DFT results

compound, space group, method, V/N [Å3/atom], expt.
β-As2Te3, R-3m, HSE06+D3, 28.4, As2Te3 (C2/m): volume = 28.25 Å³/atom (diffraction)
NbS4, P4/mcc, r2SCAN meta-GGA, 18.9, -
GeSbTe3, R3m, optB86b-vdW, 29.9, -
VMoH4, P4/mmm, r2SCAN meta-GGA, 6.8, -